Computed values

HSE06 gives a (100)-oriented Pb4SnSe5 surface (No. 139) (8.6 Å thick layer) an E_vac − E_VBM of 4.74 eV.

LDA predicts that a sheet of InGaSeTe (R3m) (1 layer) (remark: doubtful) has an E_vac − E_VBM of 5.11 eV.

PBEsol predicts that the (11-20) surface of Si2CGe (P3m1) (3.4 Å film) has an E_vac − E_VBM of 4.90 eV.

HSE06@PBE gives a sheet of BiSbSeTe2 (No. 160) (thickness 1 layer) (remark: doubtful) an E_vac − E_VBM of 5.34 eV.

HSEsol gives a (11-20)-oriented CuPt-ordered In0.5Ga0.5Sb surface (11.4 Å thick layer) an E_vac − E_VBM of 4.97 eV.

PBEsol gives a (001)-oriented diamond cubic silicon surface (No. 227) (9.5 Å slab, dangling bonds saturated with H) an E_vac − E_VBM of 5.05 eV.

PBEsol gives a (001)-oriented SrCaSi surface (No. 62) (18.0 Å thick layer) an E_vac − E_VBM of 2.52 eV.

PBE predicts that the (110) surface of AlSb (F-43m) (10.9 Å film) has an E_vac − E_VBM of 4.67 eV. When it is measured, the ionisation energy is 5.22 eV ((110) face).

r2SCAN predicts that a sheet of arsenic triselenide has an E_vac − E_VBM of 5.72 eV.

LDA predicts that a (100)-oriented rutile germanium dioxide surface (No. 136) (17.7 Å thick layer) has an E_vac − E_VBM of 8.40 eV.

PBE predicts that a (100)-oriented tetragonal lithium indium oxide surface (10.8 Å thick layer) has an E_vac − E_VBM of 5.54 eV.

r2SCAN predicts that a (010)-oriented ordered Mg0.25Zn0.75O surface (No. 8) (6.5 Å thick layer) has an E_vac − E_VBM of 6.00 eV.

PBE+D3(BJ) predicts that a (11-20)-oriented bismuth phosphide surface (No. 160) (10.2 Å thick layer) has an E_vac − E_VBM of 4.32 eV.

PBEsol gives a (110)-oriented rocksalt magnesium oxide surface (6.0 Å thick layer) an E_vac − E_VBM of 4.74 eV. As measured, MgO (Fm-3m) has an ionisation energy of 9.1 eV (UPS).

HSE06@PBE gives a (001) slab of baddeleyite (zirconia) (10.6 Å thick layer) an E_vac − E_VBM of 8.36 eV.

r²SCAN+rVV10 predicts that a sheet of GeSb2SeTe3 (No. 160) (2 monolayers) (remark: doubtful: the k-points may have missed a band edge, or a crossing of bands) has an E_vac − E_VBM of 5.23 eV.

r2SCAN predicts that a neutral missing O atom in a sheet of Bi2OS2 (supercell size: 20 atoms) has an E_vac − E_VBM of 4.28 eV.

PBE gives a (100)-oriented zirconium germanate surface (No. 65) (6.5 Å thick layer) an E_vac − E_VBM of 7.73 eV.

vdW-DF-cx gives a sheet of InSbTeSe2 (remark: doubtful) an E_vac − E_VBM of 5.65 eV.

rev-vdW-DF2 predicts that a sheet of ordered GeS0.5Se0.5 (No. 11) (2 monolayers) has an E_vac − E_VBM of 4.84 eV. When GeS0.5Se0.5 (alloy, Pnma) is measured, the ionisation energy is 5.6 eV (XPS).

PBEsol predicts that a sheet of scandium chloride has an E_vac − E_VBM of 8.20 eV.

PBEsol gives the (001) surface of wolframite-type ScNbO4 (P2/c) (10.1 Å film) an E_vac − E_VBM of 6.78 eV.

HSEsol predicts that the (11-20) surface of In2AlAs3 (P3m1) (8.5 Å film) has an E_vac − E_VBM of 5.56 eV.

PBE+D2 predicts that a (110) film of indium arsenide (thickness ≈ 13 Å, P substituted for the outermost As) has an E_vac − E_VBM of 4.98 eV.